Simulation summary

C1b NiMnSb was studied in PBEsol, where its heat of formation equals -0.2 eV per atom. CaCu$_2$O$_2$ [#141] (at 5 GPa) was studied in PBE, where its a equals 5.172 angstrom, its unit-cell edge length c equals 9.571 angstrom, its crystal density equals 5.167 g/cm³, its nearest-neighbor distance averaged over all atoms equals 1.936 angstrom, its minimum first-shell distance around Cu equals 1.856 angstrom and its largest Cu–ligand distance in the first coordination shell equals 1.856 angstrom. PdPt$_3$Ge$_2$Si$_2$ [#6] was studied in SevenNet-l3i5 (machine-learned potential), where its heat of formation equals -0.6 eV per atom. Within PBE, Li$_2$ZrMoO$_6$ [#146] is found to have a m$_e$* of 2.80 m₀. Within r2SCAN, CaSrNF [#160] (+1% biaxial strain parallel to (0001)) is found to have an elastic strain energy of 1.433 meV per atom and an average in-plane stress (tensile positive) of 1.513 GPa. Hf4PtSi3 [Pm] (+1.5% biaxial strain in the (001) plane) was studied in r2SCAN, where its near-Fermi-level density of states (DOS, window half-width ≈ 0.2 eV) equals 0.538 states/eV per atom. 2H-SnS$_2$ (+1.6% biaxial strain parallel to (0001)) was studied in GW (G₀W₀@LDA), where its computed bandgap equals 1.9 eV. In the lab, unstrained SnS2 (hexagonal, P-3m1) shows a band gap of 2.3 eV. Within PBEsol, CdSeO$_3$ [#62] (+1.12% shear deformation between [010] and [100]) is found to have an elastic strain energy of 0.111 meV per atom and a shear stress component of 0.214 GPa. Within PBEsol, Cd$_2$ZnS$_2$Se [#44] (uniaxially strained by -3.6% along [010], zero transverse strain) is found to have a lowest zone-center optical phonon frequency (negative if imaginary) of 47.81 cm-1. Within SevenNet-l3i5+D3(BJ) (machine-learned potential), In$_4$Te$_2$SeS [#156] is found to have a G$_H$ of 9.91 GPa, a Young's modulus E in the Hill approximation of 26.57 GPa, an elastic stiffness constant C$_{11}$ of 50.16 GPa, an elastic stiffness constant C$_{12}$ of 25.63 GPa, an elastic stiffness constant C$_{13}$ of 17.67 GPa and an elastic stiffness constant C$_{33}$ of 34.65 GPa. MnFeAs [P-62m] (+1.5% biaxial strain in the (10-10) plane) was studied in PET-OMat-S (machine-learned potential), where its elastic strain energy equals 3.710 meV per atom and its average in-plane stress (tensile positive) equals 2.870 GPa. In$_2$AlPSb$_2$ [#44] was studied in PET-OMAD-S (machine-learned potential), where its volume equals 29 Å³ per atom. Within GW (G₀W₀@PBE), c-Si is found to have a computed lowest direct bandgap of 3.213 eV. In experiments on it, the smallest direct gap is 3.3 eV (approximate direct optical transition threshold). NaSb [#14] was studied in PBE, where its volume equals 30 Å³ per atom. Experimentally, it has a volume of 29.80 Å³/atom (diffraction). Within LDA, fcc Ir is found to have a volume of 14 Å³ per atom. Measurements on it find a volume of 14.15 Å³/atom (diffraction). Within PW91, BaSrAl$_7$Ge [#99] (+2% biaxial strain parallel to (001)) is found to have a near-Fermi-level density of states (DOS, window half-width ≈ 0.2 eV) of 0.338 states/eV per atom. Within PBE, NiCu$_2$ [#139] (+1.6% biaxial strain parallel to (001)) is found to have a lowest zone-center optical phonon frequency (negative if imaginary) of 160.2 cm-1. Within PBEsol, wurtzite MgO (+1.5% shear deformation between [11$\bar{2}$0] and [1$\bar{1}$00]) is found to have a nearest-neighbor distance averaged over all atoms of 1.973 angstrom, a minimum first-shell distance around Mg of 1.973 angstrom and a largest Mg–ligand distance in the first coordination shell of 1.993 angstrom. Co$_3$Pt$_2$ [#12] was studied in PBEsol, where its crystal density equals 15.13 g/cm³, its nearest-neighbor distance averaged over all atoms equals 2.526 angstrom, its a equals 8.201 angstrom, its cell length b equals 3.680 angstrom, its unit-cell edge length c equals 5.775 angstrom and its β (conventional cell) equals 134.4 degrees. Ga$_2$CS [#160] (uniaxially strained by +2% along [0001], zero transverse strain) was studied in PBE, where its lowest zone-center optical phonon frequency (negative if imaginary) equals 100.5 cm-1. Within PBE, KLaCr2O6 [P4/mmm] (at 8 GPa) (remark: without LO-TO splitting) is found to have a top zone-centre optical mode of 600 cm-1. Within LDA, Mo$_2$SSe$_3$ [#164] (P$\bar{3}$m1 ordered phase, 5% dissimilar pairs) (remark: doubtful: it includes the strain energy of another functional's geometry) is found to have a heat of formation of -0.8 eV per atom. Pt2Ge [P63/mmc] (at 6 GPa) was studied in PBEsol, where its a equals 4.253 angstrom, its unit-cell edge length c equals 5.649 angstrom, its crystal density equals 17.36 g/cm³, its nearest-neighbor distance averaged over all atoms equals 2.579 angstrom and its first-shell ⟨d⟩ at the Pt site equals 2.786 angstrom. CdI2-type PtSe$_2$ (at 2 GPa) was studied in PBE+D3(BJ), where its near-Fermi-level density of states (DOS, window half-width ≈ 0.2 eV) equals 0.241 states/eV per atom.